DFT results

monoclinic CrRh<sub>2</sub>Te<sub>4</sub> (C2/m, #12), -1% biaxial strain in the (100) plane
functional: BEEF-vdW
density of states within about 0.2 eV of the Fermi energy: 0.637 states/eV per atom
near-E<sub>F</sub> spin polarization: -5.03 %
largest single-site spin moment (m<sub>max</sub>): 2.857 Bohr magnetons

orthorhombic BrF<sub>3</sub>K<sub>4</sub> (Pmmm, #47)
functional: HSE06
volume: 24 Å³/atom

triclinic C<sub>10</sub>H<sub>24</sub>Cu<sub>2</sub>N<sub>4</sub>O<sub>8</sub> (P-1, #2), at 8 GPa
functional: HSE12s
remark: not the ground state; doubtful
directionally averaged hole effective mass (harmonic mean): 1.714 mₑ

rhombohedral MgPt<sub>4</sub>ZnZr<sub>2</sub> (R3m, #160), R3m order with 25% unlike pairs
functional: HSEsol
calculated bandgap energy: 0.0 eV

AgCu4CoSn2 (Pmm2)
functional: SevenNet-l3i5 (machine-learned potential)
volume: 15 Å³/atom

C34H24Se2 (C2/c)
functional: r²SCAN+D3(BJ)
bulk modulus: 13 GPa

trigonal Fe<sub>7</sub>Pd<sub>2</sub> (P-3m1, #164), on the lattice of Fe7Co2
functional: LDA
net spin moment: 1.8 μ_B/atom

tetragonal Al<sub>4</sub>Pt<sub>5</sub>Rh (P4/mmm, #123)
functional: MACE-MPA-0 (machine-learned potential)
frequency of the lowest Γ-point optical mode (negative values denote imaginary frequencies): 36.26 cm-1

LuTaO4 (Cmc21)
functional: r²SCAN
volume: 13 Å³/atom
measured: LuTaO4 (P2/c): volume = 11.92 Å³/atom (diffraction)

tetragonal AgCu<sub>2</sub>GaTe<sub>4</sub> (I-42m, #121), +1% biaxial strain in the (001) plane
functional: PBEsol
volume: 27 Å³/atom

trigonal Cd<sub>3</sub>S<sub>3</sub>TeZn (P3m1, #156)
functional: SCAN
remark: doubtful: the gap is so narrow that the bands may be crossed or inverted
calculated bandgap energy: 0.1 eV

triclinic Ag<sub>3</sub>AuHg<sub>2</sub>O<sub>8</sub> (P-1, #2), +2% uniaxial strain along [100]
functional: r²SCAN
electron band mass: 2.35 mₑ

InB7P6As2 (P3m1), -1.6% biaxial strain in the (0001) plane
functional: PBEsol+D3(BJ)
calculated bandgap energy: 0.0 eV

rhombohedral AuCs<sub>3</sub>PRb<sub>2</sub>Sb (R3m, #160)
functional: HSE06
calculated minimum direct band gap: 1.887 eV
directionally averaged hole effective mass (harmonic mean): 1.017 mₑ

hexagonal CO<sub>5</sub>PuRb (P6<sub>3</sub>/mmc, #194)
functional: r²SCAN
remark: doubtful
C44: 20.39 GPa
Poisson's ratio (Hill): 0.208
longitudinal acoustic velocity (polycrystalline average): 3.457 km s⁻¹
polycrystalline transverse sound velocity: 2.098 km s⁻¹
Debye characteristic temperature from elastic data: 278.9 K

tetragonal AgCo (P4/nmm, #129), on the lattice of CoPt
functional: PBEsol
avg. NN distance r<sub>NN</sub>: 2.488 Å
Ag-site bond length averaged over the 12 nearest neighbours: 2.726 Å

hexagonal barium platinate (P6<sub>3</sub>22, #182)
functional: LDA
calculated bandgap energy: 1.9 eV

monoclinic sodium cyanide (Cc, #9), at 0.5 GPa
functional: HSE06
electron band mass: 0.85 mₑ

rhombohedral C<sub>6</sub>H<sub>18</sub>Cr<sub>2</sub>N<sub>12</sub> (R-3, #148)
functional: HSE06
electron band mass: 3.05 mₑ

orthorhombic AgCu<sub>3</sub>In<sub>2</sub> (Amm2, #38)
functional: r²SCAN+D4
density of states within about 0.2 eV of the Fermi energy: 0.233 states/eV per atom

AgFeSnSe4 (Imma), +2% biaxial strain in the (001) plane
functional: HSEsol
net spin moment: 0.1 μ_B/atom

triclinic Pt<sub>2</sub>S<sub>6</sub>SeTeV<sub>2</sub> (P1, #1), spins ferromagnetic
functional: rVV10
volume: 20 Å³/atom

TlIF6 (R-3m)
functional: MN12-L
strong-absorption edge at α = 10 × 10⁴ cm⁻¹: 4.005 eV
reflectivity at 589 nm: 8.506 %
real refractive index (589 nm): 1.823
optical extinction coefficient at a wavelength of 589 nm: 0.000
real refractive index (193 nm): 1.932
optical extinction coefficient at a wavelength of 193 nm: 0.369

monoclinic F<sub>5</sub>GaMg (C2/c, #15), -3.6% biaxial strain in the (100) plane
functional: GW (G₀W₀@HSE06)
calculated minimum direct band gap: 10.91 eV